First-principles data

Al₂Cu intermetallic (P3̄m1), (112̄0)-plane biaxial strain: +3% by EAM (force field) (remark: doubtful: it relaxed to a cell whose proportions differ from the given one's by over 8%) => softest optical mode frequency at q = 0 (negative if unstable) 87.20 cm⁻¹
MoS₃SeTi (P3m1), -1% [112̄0] uniaxial strain by PBE+D3(BJ) => calculated band gap Eg 0.00 eV
B₂ClLaO₄ (P1̄), external pressure of 4 GPa by HSE06@PBE => calculated smallest direct gap 7.731 eV
hafnium molybdenum oxide (HfMoO₅) (C2), external pressure of 8 GPa by PBEsol => unit cell dimension a 12.71 Å, b-axis lattice constant 4.756 Å, cell parameter along the c axis 5.453 Å, mass density 7.395 g/cc, average nearest-neighbor distance ⟨dNN⟩ 1.866 Å
sinoite (N₂OSi₂), under biaxial strain of +1% in the (001) plane, other dimensions fixed by PBE+D3(BJ) => hole effective mass (harmonic mean over directions) 2.086 mₑ
Ca5OSe4 (I4/mmm) by PBEsol => formation enthalpy -2.10 eV/atom
platinum palladium ruthenium silicide (PtPd₂RuSi₄) (Pm) by PBE => cell volume per atom 14.7 Å^3/atom
cubic perovskite I₃PbRb by PBE0 => calculated smallest direct gap 2.672 eV
zirconium molybdenum oxide (ZrMoO₅) (Pm), under biaxial strain of +2% in the (010) plane, other dimensions fixed by PBE0@PBE => calculated smallest direct gap 3.757 eV
La3Ge2N3O4 (I-4m2) by LAK => effective mass of electrons 0.32 mₑ
vanadium tantalum silicide (VTaSi₂) (Immm) by PBEsol => formation enthalpy -0.32 eV/atom
Hf3N4 (I-43d) by PW91 => cell volume per atom 15.6 Å^3/atom
SSe₅Zn₆ (P3m1) by PBE => calculated smallest direct gap 1.238 eV
Zr4CN3 (R-3m), +1.5% biaxial strain in the (10-10) plane by PBEsol => cell parameter along the c axis 32.20 Å, mass density 7.083 g/cc, average nearest-neighbor distance ⟨dNN⟩ 2.285 Å, shortest center-to-vertex distance in the C coordination polyhedron 2.291 Å, longest C–neighbour distance in the first coordination sphere 2.309 Å, strain component in the direction normal to (101̄0) -0.962 %
MoReTe4, sheet by PBEsol => E_vac − EF 4.41 eV
N₂SiZn (P3m1), +1% [0001] uniaxial strain by PET-MAD-S 1.6 (machine-learned potential) => elastic strain energy 1.259 meV atom⁻¹, uniaxial stress (tension positive) 3.752 GPa
spinel Ni₃O₄ by r²SCAN (remark: not the ground state; doubtful) => cell volume per atom 9.3 Å^3/atom
TaNbO5 (P2/m), +0.75% biaxial strain in the (001) plane by PBE => cell volume per atom 18.0 Å^3/atom
LuMn4Al8 (I4/mmm) by SCAN => average DOS within approximately ±0.4 eV of the Fermi level 0.555 states/eV per atom
alpha-F₂Pb by r²SCAN => calculated smallest direct gap 5.045 eV; vs lab value: F2Pb (Fm-3m): band gap 5.84 eV (298 K, reflectance)
matlockite-type ClFSr (P4/nmm) by PBE => calculated smallest direct gap 5.946 eV
Sc2In2GaN5 (R3m), +3% uniaxial strain along [0001] by optB88-vdW => calculated band gap Eg 0.81 eV
O₁₀P₂TaV (Amm2) by r²SCAN => hole effective mass (harmonic mean over directions) 1.253 mₑ
CuCrAsCl (R3m) by PBE => formation enthalpy -0.07 eV/atom
GeSi₃ (P3m1) by r²SCAN => effective mass of electrons 0.28 mₑ
ZrTaCu₂ intermetallic (P4mm), external pressure of 6 GPa by PBE => cell volume per atom 15.6 Å^3/atom
CNbSiSn (P3m1) by r²SCAN => cell volume per atom 18.5 Å^3/atom
CoRu3Si8 (Pm-3m) by PBE => mass density 5.553 g/cc, average nearest-neighbor distance ⟨dNN⟩ 2.341 Å, unit cell dimension a 5.598 Å, average Ru-site bond length (8 nearest neighbors) 2.469 Å
Cl₂P₂TiW (P6̄m2) by MACE-MPA-0 (machine-learned potential) (remark: doubtful: it includes the strain energy of another functional's geometry) => formation enthalpy -0.07 eV/atom
Cd₃Se₂SnTe₂ (P4mm), under biaxial strain of +3% in the (001) plane, other dimensions fixed by rev-vdW-DF2 => average nearest-neighbor distance ⟨dNN⟩ 2.881 Å, shortest center-to-vertex distance in the Se coordination polyhedron 2.815 Å, longest Se–neighbour distance in the first coordination sphere 3.079 Å
CHf₄N₇Ti₄ (Amm2) by PBEsol => average DOS within approximately ±0.4 eV of the Fermi level 0.334 states/eV per atom
hexagonal Si₂Ta by optB86b-vdW => calculated band gap Eg 0.00 eV; vs lab value: band gap 0 eV (a metal, no gap)